Formula & Space group & Case & observed & Method & Remark & Result \\
\hline
YCu$_{2}$ & Imma, no. 74 & no spin & - & r2SCAN meta-GGA & - & enthalpy of formation -0.25 eV per atom \\
VRhGa$_{2}$ & P4/mmm, no. 123 & - & - & r2SCAN meta-GGA & - & density ρ 8.65 g/cc; ΔE vs. competing phases 86 meV/atom; cohesive energy per atom 4.38 eV per atom; DOS at the Fermi level 0.35 per eV per atom \\
CaBeMn$_{3}$O$_{8}$ & R$\bar{3}$m, no. 166 & (01$\bar{1}$2) surface plane & - & r2SCAN meta-GGA & - & γ$_{surf}$ 0.82 J/m2 \\
Cu$_{2}$MoO$_{5}$ & C2/m, no. 12 & - & - & r²SCAN+U & - & shear modulus of elasticity 36 GPa; tensile modulus 96 GPa \\
Cu$_{2}$TiO$_{3}$(SeO$_{3}$) & P$\bar{1}$, no. 2 & - & - & r²SCAN+rVV10 & - & density ρ 4.78 g/cc; ΔE vs. competing phases 101 meV/atom; cohesive energy per atom 4.79 eV per atom \\
CoB$_{4}$O$_{6}$F$_{2}$ & P$\bar{3}$, no. 147 & - & - & r²SCAN+U+rVV10 & - & density ρ 3.36 g/cc \\
Ti$_{8}$C$_{5}$ & R$\bar{3}$m, no. 166 & - & - & PBEsol+DMFT at 600 K with a fixed double counting, paramagnetic & - & band gap of the paramagnetic state from DMFT 0.0 eV; mass renormalisation factor within DMFT 1.14; Sommerfeld parameter γ per f.u. in dynamical mean-field theory (DMFT) 6.9 mJ/(mol K²); max. local √⟨m_z²⟩ (DMFT) 1.56 Bohr magnetons; largest dynamically screened local magnetic moment along a single axis in the paramagnetic phase (DMFT) 0.10 Bohr magnetons \\
ScZrMn2Si2 & P21/c & - & - & r2SCAN meta-GGA & - & max. atomic moment 3.31 Bohr magnetons; magnetic polarization J 0.00 T; Fermi-level spin polarization magnitude 0.00 %; energy change from FM to the most stable non-FM ordering -92 meV per magnetic atom \\
Sc$_{2}$HfN & C2/m, no. 12 & - & - & r2SCAN meta-GGA & the magnetic order is undecided & max. atomic moment 0.50 Bohr magnetons; magnetic polarization J 0.10 T; Fermi-level spin polarization magnitude 10 %; energy change from FM to the most stable non-FM ordering 0.0 meV per magnetic atom \\
AsS$_{2}$ & P2$_{1}$, no. 4 & - & - & r²SCAN+rVV10 & - & enthalpy of formation -0.12 eV per atom \\
CoGeS4 & P2/m & - & - & r²SCAN+rVV10 & - & net spin moment 0.00 Bohr magnetons per atom \\
PbSn6GeS8 & R3 & - & - & r²SCAN+rVV10 & - & atomic volume 25.9 Å^3/atom \\
Mn(NH$_{2}$)$_{2}$ & P4$_{2}$/nmc, no. 137 & - & - & r²SCAN+U+rVV10 & - & shear modulus of elasticity 15 GPa; tensile modulus 37 GPa \\
Fe2VO4F & I41/amd & - & - & r²SCAN+U & - & enthalpy of formation -2.12 eV per atom \\
Fe$_{2}$HfSe$_{4}$ & P$\bar{1}$, no. 2 & - & - & r²SCAN+rVV10 & - & net spin moment 0.02 Bohr magnetons per atom \\
Ga$_{4}$Si & C2/m, no. 12 & - & - & r2SCAN meta-GGA & - & enthalpy of formation 0.07 eV per atom \\
Mg$_{5}$SiP$_{2}$ & C2, no. 5 & - & - & r²SCAN+rVV10 & - & net spin moment 0.00 Bohr magnetons per atom \\
Si$_{2}$B$_{11}$P & Cm, no. 8 & - & - & diffusion Monte Carlo on cohesion (with LDA's fixed nodes) & - & atomisation energy per atom calculated with diffusion QMC 5.81 eV per atom \\
FeRuPt2 & I4/mmm & - & - & r2SCAN meta-GGA & - & max. atomic moment 3.37 Bohr magnetons; magnetic polarization J 0.86 T; Fermi-level spin polarization magnitude 24 %; energy change from FM to the most stable non-FM ordering 14.2 meV per magnetic atom \\
Sc$_{2}$MnAlB$_{2}$ & Cm, no. 8 & - & - & r2SCAN meta-GGA & - & atomic volume 14.6 Å^3/atom \\
WReCo$_{2}$ & Amm2, no. 38 & - & - & r2SCAN meta-GGA & - & net spin moment 0.00 Bohr magnetons per atom \\
Sc3Ga2 & Immm & - & Sc3Ga2 (I4/mcm): volume 20.35 Å³/atom (diffraction) & r2SCAN meta-GGA & - & atomic volume 20.7 Å^3/atom \\
LaPtSb & P6$_{3}$/mmc, no. 194 & - & - & r2SCAN meta-GGA & - & density ρ 9.87 g/cc; ΔE vs. competing phases -92 meV/atom; cohesive energy per atom 5.37 eV per atom; DOS at the Fermi level 0.25 per eV per atom \\
MgSe & P4$_{2}$/mnm, no. 136 & - & MgSe (rock-salt, Fm-3m): electronic permittivity 5.95 & r2SCAN meta-GGA & - & r2SCAN electronic dielectric constant 4.07 \\
Fe2WO6 & R3m & - & - & r2SCAN meta-GGA & - & magnetization allowing for noncollinear spins 0.00 T; energy of the FM state above the lowest magnetic order (collinear or noncollinear) 289 meV per magnetic atom \\
YRhSe3 & C2/m & no spin & - & r²SCAN+rVV10 & - & calculated direct gap E$_{g}$^dir 1.05 eV \\
CoFeSe$_{3}$ & Pca2$_{1}$, no. 29 & - & - & r²SCAN+rVV10 & the magnetic order is undecided & net spin moment 0.20 Bohr magnetons per atom \\
Ti$_{2}$VMoTe$_{5}$ & P$\bar{1}$, no. 2 & - & - & r²SCAN+rVV10 & - & max. atomic moment 2.21 Bohr magnetons; magnetic polarization J 0.03 T; Fermi-level spin polarization magnitude 57 %; energy change from FM to the most stable non-FM ordering -18 meV per magnetic atom \\
SrGa$_{2}$GeN$_{4}$ & P6$_{1}$22, no. 178 & - & - & r2SCAN meta-GGA & - & density ρ 5.69 g/cc; ΔE vs. competing phases 201 meV/atom; cohesive energy per atom 4.31 eV per atom \\
Bi$_{2}$ZrO$_{5}$ & P$\bar{4}$, no. 81 & - & - & r²SCAN+rVV10 & - & density ρ 8.14 g/cc; ΔE vs. competing phases 39 meV/atom; cohesive energy per atom 5.39 eV per atom \\
Ti$_{3}$Nb$_{2}$Fe$_{3}$Ru$_{2}$Sb$_{5}$ & Imm2, no. 44 & - & - & GGA-PBEsol & the magnetic order is undecided & net spin moment 0.14 Bohr magnetons per atom \\
Ta2NbC3 & Immm & - & - & the RPA on the volume (on r²SCAN's orbitals) & - & RPA atomic volume 11.05 Å^3/atom \\